Simulation summary

Q: What does r2SCAN meta-GGA give for GaAlP2 (P3m1)?
A: The volume is 20.4 Å³ per atom.

Task: estimate the r2SCAN meta-GGA result for Ti2AuCuSi4 (P-4m2) (at 10 GPa).
Answer: volume 13.5 Å³ per atom

Q: What does PET-MAD-S 1.6 (machine-learned potential) give for Ni2Cu3 (C2/m) (+0.75% biaxial strain in the (100) plane)?
A: The volume is 11.0 Å³ per atom.

Task: estimate the DFT (PBE) result for monoclinic Pt3Co5Si8 (platinum cobalt silicide) (Cm, no. 8).
Answer: volume 13.1 Å³ per atom

Task: estimate the DFT (PBE) result for orthorhombic ordered SnZr0.5Ti0.5O3 (Pmm2, no. 25).
Answer: volume 13.9 Å³ per atom

Q: What does EAM (force field) give for monoclinic Ti-Ta-Mo compound TiTaMo4 (P2/m, no. 10) ((001) plane strained biaxially by +1.5%)?
A: The volume is 16.6 Å³ per atom.

Q: What does MACE-MPA-0 (machine-learned potential) give for orthorhombic TlGaSeTe (Fmmm, no. 69)?
A: The volume is 30.7 Å³ per atom.

Q: What does DFT (PBEsol) give for cubic germanium(II) telluride (Fm-3m, no. 225)?
A: The volume is 25.6 Å³ per atom.
Experimentally, it has a volume of 27.16 Å³/atom (diffraction).

Task: estimate the SevenNet-0 (machine-learned potential) result for orthorhombic diniobium pentoxide (Nb2O5) (Cmmm, no. 65) (uniaxially strained by +0.8% along [100]).
Answer: volume 14.5 Å³ per atom
Experiment gives unstrained Nb2O5 (C2/c) a volume of 11.91 Å³/atom (diffraction).

Task: estimate the SevenNet-l3i5 (machine-learned potential) result for tetragonal In3PAs2 (I-4m2, no. 119).
Answer: volume 28.6 Å³ per atom

Task: estimate the optB88-vdW result for hexagonal ordered W0.5Mo0.5SeTe (P-6m2, no. 187) (uniaxially strained by +2.25% along [1-100]).
Answer: volume 24.3 Å³ per atom

Q: What does DFT (PBEsol) give for hexagonal hafnium(IV) carbide (HfC) (P-6m2, no. 187)?
A: The volume is 12.8 Å³ per atom.